Simulation summary

Compound & Symmetry & Functional & Remark & Computed band gap [eV] & measured \\
\hline
orthorhombic MnSeI & No. 59 & r2SCAN+rVV10 & - & 0.0 & - \\
monoclinic Na(CH4ON2)Cl·H2O & No. 5 & hybrid DFT (HSE06) & - & 6.6 & - \\
tetragonal Ba2CeMoO6 & No. 87 & hybrid DFT (HSE06) & - & 1.3 & - \\
CeBi2Cu2O4S2 & I4/mmm & hybrid DFT (HSE06) & - & 0.4 & - \\
monoclinic V3AsO9 & No. 9 & hybrid DFT (HSE06) & - & 3.4 & - \\
HoScS3 & Pnma & hybrid DFT (HSE06) & 4f levels left out & 2.7 & - \\
trigonal MnPaReO6 & No. 163 & hybrid DFT (HSE06) & - & 1.5 & - \\
MgFeSiO4 & Pnma & hybrid DFT (HSE06) & - & 3.9 & - \\
monoclinic AgZn2WO6 & No. 14 & hybrid DFT (HSE06) & - & 1.5 & - \\
tetragonal Au4InSn2Bi & No. 139 & hybrid DFT (HSE06) & - & 0.0 & - \\
triclinic Cu(AsF6)2 & No. 2 & hybrid DFT (HSE06) & - & 4.9 & - \\
trigonal Cs3Ca2PbF9 & No. 164 & DFT (r2SCAN) & - & 5.8 & - \\
VCr3As4 & P2/m & hybrid DFT (HSE06) & - & 0.0 & - \\
tetragonal CoPaO4 & No. 125 & r2SCAN+U & - & 1.5 & - \\
triclinic C16H15FO4 & No. 2 & r2SCAN+rVV10 & - & 2.6 & - \\
monoclinic CsTlCrO4 & No. 11 & hybrid DFT (HSE06) & - & 3.5 & - \\
tetragonal RbSn2BrCl4 & No. 140 & hybrid DFT (HSE06) & - & 3.4 & - \\
rhombohedral Cs4Pm3TmS8 & No. 166 & hybrid DFT (HSE06) & 4f levels left out & 3.0 & - \\
monoclinic MgZrS3 & No. 11 & hybrid DFT (HSE06) & - & 1.9 & - \\
β-SeO2 & Pmc21 & hybrid DFT (HSE06) & - & 5.2 & - \\
monoclinic C12H10Li2O6 & No. 15 & hybrid DFT (HSE06) & - & 3.1 & - \\
tetragonal Ca10Bi4O3 & No. 139 & hybrid DFT (HSE06) & - & 0.0 & - \\
tetragonal Cs2ReBr2Cl4 & No. 139 & hybrid DFT (HSE06) & - & 3.1 & - \\
hexagonal MgZn6Ga6 & No. 191 & DFT (r2SCAN) & - & 0.0 & - \\
rosiaite-type MnSb2O6 & - & hybrid DFT (HSE06) & - & 3.0 & MnSb2O6 (P321): band gap = 1.78 eV (nanostructure, photoacoustic spectroscopy) \\
rhombohedral RbOsF6 & No. 148 & hybrid DFT (HSE06) & - & 3.8 & - \\
La4YAs5 & I4/m & r2SCAN+rVV10 & - & 0.0 & - \\
tetragonal BaRhCuSb2 & No. 129 & hybrid DFT (HSE06) & - & 0.0 & - \\
triclinic V7O13 & No. 1 & hybrid DFT (HSE06) & - & 1.2 & - \\
Zr5Ir2In4 & Pbam & DFT (r2SCAN) & - & 0.0 & - \\
CdGaAlSe3S & P1 & hybrid DFT (HSE06) & - & 3.0 & - \\
monoclinic V2P5O16 & No. 13 & hybrid DFT (HSE06) & - & 0.0 & - \\